Simulation summary

| crystal | symmetry | method | volume [Å³ per atom] | expt. |
|---|---|---|---|---|
| In3Ga2N2As3 | Cm, #8 | PBE | 21.0 | - |
| AlN | - | PBEsol | 10.5 | volume = 10.43 Å³/atom (diffraction) |
| InGaTe2 | P2/m | PBE | 28.6 | - |
| ordered Hf0.5Ti0.5O2 | P2/c, #13 | PBEsol | 12.6 | - |
| SrCa | Pmma | PBEsol | 46.3 | - |
| Ga4AsN3 | P-43m | PBEsol | 13.8 | - |
| Sr2HgSn | I4/mmm, #139 | PBE | 33.2 | - |
| Mg3Zn2HgO6 | C2 | PBEsol | 12.6 | - |
| ordered In0.5Ga0.5N | I-42d, #122 | PBE | 13.8 | - |
| Ga2AsN | P-4m2, #115 | PET-OMat-S (machine-learned potential) | 17.1 | - |
| VSiC2 | P3m1, #156 | MACE-MPA-0 (machine-learned potential) | 11.0 | - |
| chalcopyrite CdSiAs2 | - | SevenNet-0 (machine-learned potential) | 25.0 | - |
| LaYAl2O6 | R32, #155 | PBE | 10.9 | - |
| Zn3CdTe2Se2 | Cmm2, #35 | PET-OMAD-S (machine-learned potential) | 26.6 | - |
| NaC | I4_1/acd, #142 | PBEsol | 17.5 | volume = 18.01 Å³/atom (diffraction) |
| HfTaZr2Nb4W4 | Pmm2, #25 | PBEsol | 18.5 | - |
| AlGaP2 | P-4m2 | SCAN | 20.5 | - |
| GeTiO3 | R-3, #148 | rev-vdW-DF2 | 14.1 | - |
| B2NP | R3m | r2SCAN | 8.8 | - |
| TiO2 | P63/mmc | LDA | 23.7 | TiO2 (P42/mnm): volume = 10.38 Å³/atom (diffraction) |
| Sb2Te3 | R-3m, #166 | CHGNet 0.3.0+D3(BJ) (machine-learned potential) | 31.6 | volume = 31.24 Å³/atom (diffraction) |
| LiCl | I4/mmm, #139 | PBE | 17.0 | LiCl (Fm-3m): volume = 17.00 Å³/atom (diffraction) |
| ordered Ge0.5Si0.5O2 | C222_1, #20 | MACE-MPA-0 (machine-learned potential) | 16.4 | - |
| Ni3Sn4 | C2/m, #12 | PET-OMat-S (machine-learned potential) | 18.2 | volume = 17.86 Å³/atom (diffraction) |
| CoRu | P4/mmm | PBE | 12.2 | - |
| Sr3GaN3 | P63/m | PBEsol | 18.8 | volume = 19.25 Å³/atom (235 K, diffraction) |
| RbGaS2 | C2/c, #15 | PBE | 30.6 | - |
| Sc3AlInN5 | Imm2, #44 | LDA | 10.7 | - |
| Bi4O4TeSe | Cmmm, #65 | r2SCAN | 19.5 | - |
| ScAl5N6 | C2/m, #12 | r2SCAN | 8.8 | - |
| BaHg | R-3m, #166 | SevenNet-l3i5 (machine-learned potential) | 37.6 | - |
| In5N2As3 | R3m | PBEsol | 22.6 | - |